Calculated properties

Experimentally, LiNbO3 (R3c) has a = 5.148, c = 13.863 Å (hexagonal axes) and a density of 4.64 g/cm³ (trigonal, X-ray density).
Q: What does DFT (PBEsol) give for ferroelectric LiNbO3 [R3c]?
A: The lattice constant a is 5.133 Å, the lattice constant c is 13.81 Å, the density is 4.673 g/cm³, the mean distance to the nearest neighbour is 1.917 Å, the shortest distance from Li to its first shell of neighbours is 2.051 Å and the longest distance from Li to its first shell of neighbours is 2.238 Å.

Task: estimate the PBE0@PBE result for MgAl2O4 spinel.
Answer: calculated smallest direct gap 7.808 eV

Q: What does DFT (PBEsol) give for ordered ZnS0.5Te0.5 [R3m] ([0001] axis strained uniaxially by -0.5%)?
A: The elastic constant C33 is 116.4 GPa, the elastic constant C44 is 23.53 GPa, the energy relative to the unstrained cell is 0.276 meV/atom, the uniaxial stress, positive in tension is -0.517 GPa, the Poisson's ratio (Hill average) is 0.306 and the longitudinal speed of sound in a polycrystal is 4.359 km/s.

Task: estimate the DFT (PBEsol) result for BeH2 [P3121].
Answer: mean electron effective mass 0.58 m_e

Q: What does MACE-MPA-0 (machine-learned potential) give for TiWC [R3m] (remark: doubtful: the cell is unstable against strain in DFT)?
A: The bulk modulus is 216 GPa.

Task: estimate the hybrid DFT (HSE06) result for Cs2SeCl6 [Fm-3m].
Answer: calculated band gap 3.38 eV

Experiment gives unstrained ScCuS2 (P3m1) a volume of 18.40 Å³/atom (diffraction).
Task: estimate the DFT (PBEsol) result for ScCuS2 [P3m1] ([0001] axis strained uniaxially by +1.6%).
Answer: volume 17.7 Å³/atom

Q: What does DFT (PBE) give for CuAu-ordered GaAlN2 [P-4m2]?
A: The volume is 11.4 Å³/atom.

Q: What does DFT (PBE) give for ZrTaAl2 [P4/mmm] (remark: doubtful)?
A: The mean Fermi velocity is 4.818 10⁵ m/s.

Task: estimate the DFT (PBEsol) result for bcc W ((111)-plane biaxial strain: +2%, cell clamped out of plane).
Answer: mean distance to the nearest neighbour 2.732 Å, shortest distance from W to its first shell of neighbours 2.732 Å and longest distance from W to its first shell of neighbours 2.780 Å

As measured, GaAs (F-43m) has an electron mobility of 8000 cm²/(V s) (295 K, Hall mobility) and a hole mobility of 400 cm²/(V s) (300 K, handbook's upper value for pure samples).
Task: estimate the PBEsol on HSE06 bands with spin–orbit coupling result for ZB GaAs.
Answer: electron mobility at 300 K (mean over directions) 9045 cm²/(V s), electron mobility at 300 K (in the strained plane, on average) 9045 cm²/(V s), electron mobility at 300 K (normal to the strained plane) 9045 cm²/(V s), hole mobility at 300 K (mean over directions) 404.6 cm²/(V s), hole mobility at 300 K (in the strained plane, on average) 404.6 cm²/(V s) and hole mobility at 300 K (normal to the strained plane) 404.6 cm²/(V s)

Task: estimate the PET-MAD-S 1.6 (machine-learned potential) result for blue gold (AuIn2) (+2% (111) biaxial strain) (remark: without LO-TO splitting).
Answer: highest zone-center phonon frequency 115 cm-1

Q: What does DFT-LDA give for ordered Sc0.75Ga0.25N [R-3m] (in the Sc3InN4 lattice)?
A: The calculated band gap is 0.50 eV.

Task: estimate the DFT-LDA result for Ti2CO [R-3m].
Answer: volume 9.5 Å³/atom

In the lab, GaP (zinc-blende, F-43m) at ambient pressure shows a band gap of 2.3 eV (indirect).
Task: estimate the DFT (PBEsol) result for zinc-blende GaP (at a pressure of 1.5 GPa).
Answer: calculated band gap 1.43 eV

Task: estimate the DFT (PBEsol) result for ordered Ta0.75Nb0.25C [P4/mmm].
Answer: elastic constant C33 780.9 GPa, elastic constant C44 174.2 GPa, Poisson's ratio (Hill average) 0.237, longitudinal speed of sound in a polycrystal 6.958 km/s, transverse speed of sound in a polycrystal 4.083 km/s and elastic Debye temperature 606.7 K

Task: estimate the DFT (PBEsol) result for Zn2SSe [P3m1] (+1.6% biaxial strain in the (0001) plane, other dimensions held).
Answer: energy relative to the unstrained cell 4.165 meV/atom and mean in-plane stress, positive in tension 2.502 GPa

When InN (P63mc) at ambient pressure is measured, the band gap is 0.7 eV (300 K, direct).
Task: estimate the DFT (r2SCAN) result for w-InN (at a pressure of 3 GPa) (remark: doubtful: the gap is so narrow that the bands may be crossed or inverted).
Answer: calculated band gap 0.14 eV

When unstrained Ti (P63/mmc) is measured, the volume is 17.66 Å³/atom (diffraction).
Q: What does optB88-vdW give for Ti [P6/mmm] (-1.5% (0001) biaxial strain)?
A: The volume is 16.4 Å³/atom.

Experiment gives HfC (Fm-3m) a = 4.636 Å (X-ray diffraction) and a density of 12.7 g/cm³ (cubic).
Task: estimate the DFT (PBEsol) result for rock-salt HfC.
Answer: lattice constant a 4.605 Å, density 12.96 g/cm³, mean distance to the nearest neighbour 2.303 Å and mean distance from Hf to its 6 nearest neighbours 2.303 Å

Q: What does PET-OMat-S (machine-learned potential) give for Zr2Ag [I4/mmm] (+0.75% (001) biaxial strain)?
A: The lowest optical phonon at the zone centre (negative if imaginary) is 109.0 cm⁻¹.

Task: estimate the DFT (PBEsol) result for Hf2MoTiN4 [I4/mmm] (on the lattice of Hf2ZrTiN4).
Answer: mean distance to the nearest neighbour 2.201 Å and mean distance from the Mo site to its 6 nearest neighbours 2.247 Å

Q: What does mBJ give for Rb2PtC2 [P-3m1]?
A: The calculated band gap is 1.59 eV.

Task: estimate the DFT-LDA result for YAgO2 [P63/mmc].
Answer: elastic constant C33 291.5 GPa, elastic constant C44 8.76 GPa and Poisson's ratio (Hill average) 0.389

Q: What does DFT (PBEsol) give for half-Heusler ZrCoSb (in the ZrCoBi lattice)?
A: The mean distance to the nearest neighbour is 2.659 Å and the mean distance from the Sb site to its 4 nearest neighbours is 2.659 Å.

Measurements on Li (Im-3m) find a volume of 21.61 Å³/atom (293 K, diffraction).
Task: estimate the PET-OMat-S (machine-learned potential) result for body-centered cubic Li (I-43d symmetry prior to optimization).
Answer: volume 20.2 Å³/atom

In experiments on unstrained Li3Sb (Fm-3m), the volume is 17.75 Å³/atom (diffraction).
Task: estimate the DFT (r2SCAN) result for beta-Li3Sb (-1.6% (001) biaxial strain).
Answer: volume 17.2 Å³/atom

Experimentally, MgO (Fm-3m) at ambient pressure has a band gap of 7.7 eV (approximate).
Q: What does LAK give for MgO [Fm-3m] (at a pressure of 1.5 GPa)?
A: The calculated smallest direct gap is 6.044 eV.

Q: What does DFT (PBEsol) give for zinc-blende BeSe [F-43m] ((001)-plane biaxial strain: -2.25%, cell clamped out of plane)?
A: The hole mass (harmonic mean over directions) is 0.345 m_e, the energy relative to the unstrained cell is 11.97 meV/atom and the mean in-plane stress, positive in tension is -4.623 GPa.

Experimentally, Cu (Fm-3m) has a C44 of 75.1 GPa (fcc, single crystal, 298 K), a Poisson's ratio of 0.35 (fcc), a longitudinal speed of sound of 4560 m/s, a transverse speed of sound of 2.33 km/s (polycrystal) and a Debye temperature of 330 K (single crystal, from elastic constants, from literature single-crystal elastic constants).
Task: estimate the DFT (PBEsol) result for Cu [Fm-3m].
Answer: elastic constant C44 92.08 GPa, Poisson's ratio (Hill average) 0.341, longitudinal speed of sound in a polycrystal 5.120 km/s, transverse speed of sound in a polycrystal 2.514 km/s and elastic Debye temperature 374.1 K

Q: What does PET-MAD-S 1.6 (machine-learned potential) give for WV2 [Fd-3m] (remark: without LO-TO splitting)?
A: The highest zone-center phonon frequency is 397 cm-1.

Q: What does DFT (PBEsol) give for A15 V3Sn [Pm-3n]?
A: The bulk modulus is 179 GPa.